C2H4LiO5P in P21/c, No. 14, (001) surface plane, H-terminated, with LiO beneath, from the bulk band edges
functional: r²SCAN+rVV10
ionization potential: 7.24 eV

Ag2GeS3 in Cmc21, No. 36, (010) surface plane, Ag2S-terminated, with Ge beneath, from the bulk band edges
functional: r²SCAN
ionization potential: 5.75 eV

BaZn(CO3)F2 in P63/m, No. 176, (10-10) surface plane, terminated by half a plane of Ba, with O beneath, from the bulk band edges
functional: HSE06
ionization potential: 7.23 eV

botallackite (Cu2(OH)3Cl), (20-1) surface plane, terminated by 2 O, with H beneath, from the bulk band edges
functional: HSE06
ionization potential: 7.28 eV

SbOF3 in P-1, (100) surface, ending in F over F and F, from the bulk band edges
functional: HSE06
ionization potential: 11.12 eV

Mg3MnO2(BO3)2 in C2/m, No. 12, (11-1) surface plane, O-terminated, with O and O beneath, from the bulk band edges
functional: HSE06
ionization potential: 7.42 eV

ordered Sr0.5Ca0.5Se in R-3m, No. 166, (10-17) surface plane, terminated by half a plane of Ca, with Se beneath, from the bulk band edges
functional: r²SCAN+rVV10
ionization potential: 4.65 eV

Ag5(PO4)Te in P4/nmm, No. 129, (100) surface plane, terminated by 2 Ag, with O beneath, from the bulk band edges
functional: HSE06
ionization potential: 5.23 eV

Ba(PF6)F in P-1, No. 2, (01-1) surface plane, F-terminated, with F, F and P beneath, from the bulk band edges
functional: r²SCAN
ionization potential: 9.62 eV

Ca3SnS4 in P4/mmm, (110) surface, ending in Ca3SnS4 over Ca3SnS4, from the bulk band edges
functional: r²SCAN
ionization potential: 3.21 eV

TmWO4Cl in P-1, (110) surface, ending in O over Cl and W, from the bulk band edges
functional: r²SCAN
remark: 4f levels left out
ionization potential: 8.58 eV

CsTl in Fddd, No. 70, (011) surface plane, Cs-terminated, with Cs and Cs beneath, from the bulk band edges
functional: HSE06
ionization potential: 1.93 eV

juangodoyite Na2Cu(CO3)2 in P21/c, (100) surface, ending in NaO over O, from the bulk band edges
functional: r²SCAN
ionization potential: 5.82 eV

Ag2InBS4 in I-4, No. 82, (110) surface plane, AgBS2-terminated, with S beneath, from the bulk band edges
functional: HSE06
ionization potential: 6.45 eV

CuTi2O2(PO4)2 in P21/c, (10-1) surface, ending in TiO2 over O, from the bulk band edges
functional: HSE06
ionization potential: 8.56 eV

La2NiScO6 in P21/c, No. 14, (10-1) surface plane, O-terminated, with O and O beneath, from the bulk band edges
functional: r²SCAN+U
ionization potential: 5.60 eV

Bi(TeO3)I in P21/c, (210) surface, ending in Bi over BiTeO2, from the bulk band edges
functional: r²SCAN+rVV10
ionization potential: 5.58 eV

ordered Ba0.75Sr0.25O in Cmmm, No. 65, (010) surface plane, Ba2O2-terminated, with BaSrO2 beneath, from the bulk band edges
functional: HSE06
ionization potential: 3.41 eV

GaSe in P-6m2, No. 187, (0001) surface plane, Se-terminated, with Ga beneath, from the bulk band edges
functional: r²SCAN+rVV10
ionization potential: 5.27 eV
experiment: GaSe (P-6m2): ionisation energy 5.4 eV (ultraviolet photoemission in ultrahigh vacuum)

ordered CuInSe1.5S0.5 in C2, No. 5, (20-1) surface plane, Se-terminated, with In beneath, from the bulk band edges
functional: HSE06
ionization potential: 5.63 eV

half-Heusler HfPdSn in F-43m, (100) surface, ending in HfSn over Pd, from the bulk band edges
functional: r²SCAN
ionization potential: 4.30 eV

Rb3MnH5 in I4/mcm, No. 140, (100) surface plane, Rb-terminated, with 2 H beneath, from the bulk band edges
functional: r²SCAN
ionization potential: 3.51 eV

LaSc3(BO3)4 in C2/c, No. 15, (001) surface plane, terminated by 2 O, with Sc beneath, from the bulk band edges
functional: HSE06
ionization potential: 7.91 eV

Ba2HfSnO6 in Fm-3m, No. 225, (110) surface plane, terminated by half a plane of O, with Ba2HfSnO2 beneath, from the bulk band edges
functional: r²SCAN
ionization potential: 6.65 eV

cubic La2O3 in Ia-3, No. 206, (110) surface plane, LaO2-terminated, with O beneath, from the bulk band edges
functional: HSE06
ionization potential: 5.12 eV

LiCa3OsO6 in R-3c, No. 167, (01-12) surface plane, terminated by half a plane of LiCa, with O beneath, from the bulk band edges
functional: HSE06
ionization potential: 3.57 eV

double perovskite NaPr2IrO6, (001) surface plane, PrO-terminated, with PrO beneath, from the bulk band edges
functional: r²SCAN
remark: 4f levels left out
ionization potential: 3.20 eV

CaMgSi2O6 in C2/c, No. 15, (110) surface plane, O-terminated, with Ca beneath, from the bulk band edges
functional: HSE06
ionization potential: 8.42 eV

Mg3NF3 in Pm-3m, No. 221, (100) surface plane, MgF2-terminated, with Mg2NF beneath, from the bulk band edges
functional: r²SCAN
ionization potential: 4.53 eV

Zn3TeS2 in Cc, No. 9, (33-1) surface plane, Zn-terminated, with Zn2TeS2 beneath, from the bulk band edges
functional: HSE06
ionization potential: 6.11 eV

CuAlGeSe4 in I-4, No. 82, (110) surface plane, terminated by half a plane of AlSe2, with Se beneath, from the bulk band edges
functional: HSE06
ionization potential: 6.25 eV

SO3 in P21/c, No. 14, (100) surface plane, terminated by half a plane of O, with half a plane of S, half a plane of O, half a plane of S, half a plane of O and 2 O beneath, from the bulk band edges
functional: r²SCAN+rVV10
ionization potential: 9.71 eV